Computed values

We ran DFT (PBEsol) on Zr2GeIrTe2 in P-4m2 and found that its shear modulus is 48 GPa and its Young's modulus is 125 GPa.

In the lab, WO3 (P21/c) shows a bulk modulus of 27 GPa. We ran DFT (r2SCAN) on WO3 (tungsten trioxide) in P-3 and found that its bulk modulus is 129 GPa.

When a NaCdAs7O18(11-23) slab in R3m is calculated with r²SCAN+rVV10 (remark: may be polar), the surface energy is 0.95 J/m2.

Experiment gives UO3 (Pm-3m) a volume of 17.82 Å³/atom (diffraction). We ran DFT (r2SCAN) on UO3 (uranium trioxide) in Pm-3m and found that its volume is 17.7 Å³/atom.

We ran an estimate of Ce³⁺'s light (PBEsol ΔSCF and a learned potential's force constants) on Sr2CaAl2N4 in C2/c and found that its estimated Stokes shift of Ce³⁺ is 0.29 eV and its estimated width of each of Ce³⁺'s two emission bands at 300 K is 222 meV.

When SeO2 (selenium dioxide) in Ama2 is calculated with DFT (r2SCAN), the electronic permittivity by r2SCAN is 3.78.

When TaMo4Si in P42/mmc is calculated with DFT (r2SCAN), the computed band gap is 0.00 eV.

When La8Ti7IrNb7WO48 in P1 is calculated with r²SCANh, the computed band gap is 2.02 eV.